First-principles data

Task: estimate the HSE06 hybrid DFT result for tetragonal As1 Ba4 Sb1 in P4/mmm.
Answer: lowest optical phonon at the zone centre (negative if imaginary) 40.19 cm⁻¹

Q: What does PET-OMat-S (machine-learned potential) give for trigonal I6 Mg1 Rb1 Sb1 in P312?
A: The lowest optical phonon at the zone centre (negative if imaginary) is 23.59 cm⁻¹.

Task: estimate the PBEsol0 result for tetragonal Bi1 Br1 Ca4 Te2 in I4/mmm.
Answer: calculated band gap 2.32 eV

Task: estimate the r2SCAN meta-GGA result for tetragonal Rb4 S1 Se1 in P4/mmm ((001) biaxial strain, ε∥ = +1%, ε⊥ = 0).
Answer: static dielectric constant 6.0

Task: estimate the PET-MAD-S 1.6 (machine-learned potential) result for monoclinic Se2 Sn1 Te2 Zn2 in P2.
Answer: bulk modulus 38 GPa

Task: estimate the TM result for monoclinic Cr1 Na2 Te4 Ti1 in P2/m (remark: doubtful).
Answer: density of states within about 0.2 eV of the Fermi level 0.372 states/eV per atom

Task: estimate the HISS result for cubic Co1 La3 Sb1 in Pm-3m.
Answer: calculated band gap 0.00 eV

Task: estimate the r2SCAN meta-GGA result for rhombohedral Ga4 In1 P3 Sb2 in R3m (remark: doubtful).
Answer: lowest optical phonon at the zone centre (negative if imaginary) 39.33 cm⁻¹

Task: estimate the r2SCAN meta-GGA result for LaTi2PdIr in I4mm.
Answer: formation energy -0.69 eV/atom

Q: What does AM05 give for cubic Au1 Cu1 Sr2 in Fm-3m?
A: The density of states within about 0.2 eV of the Fermi level is 0.748 states/eV per atom, the mean Fermi velocity is 5.732 10⁵ m/s, the shear modulus (Hill average) is 18.98 GPa, the Young's modulus (Hill average) is 48.60 GPa, the elastic constant C11 is 60.50 GPa and the elastic constant C12 is 25.12 GPa.

When unstrained AlAs (F-43m) is measured, the volume is 22.67 Å³/atom (diffraction).
Task: estimate the SG4 result for AlAs (aluminum arsenide) (-0.75% equibiaxial strain in (001)).
Answer: volume 22.6 Å³/atom

Task: estimate the HSE06 hybrid DFT result for tetragonal Ba3 F1 In1 O4 in I4/mcm.
Answer: formation energy -2.58 eV/atom

Q: What does MACE-MPA-0 (machine-learned potential) give for monoclinic YP5 (yttrium pentaphosphide) in P21/m ([010] axis strained uniaxially by -0.8%)?
A: The energy relative to the unstrained cell is 0.428 meV/atom and the uniaxial stress, positive in tension is -0.824 GPa.

Q: What does r2SCAN meta-GGA give for tetragonal Hf2 Mo1 in I4/mmm (at the lattice parameters of Ti2Mo)?
A: The mean distance to the nearest neighbour is 2.709 Å and the mean distance from the Hf site to its 14 nearest neighbours is 2.971 Å.

Task: estimate the HLE17 result for trigonal Al1 As5 Ga5 P1 in P3m1.
Answer: mean electron effective mass 0.07 m_e

Experimentally, BaTiO3 (P4mm) has a band gap of 3.3 eV (n-type).
Task: estimate the HSE06 hybrid DFT result for BaTiO3 in R-3.
Answer: calculated band gap 5.23 eV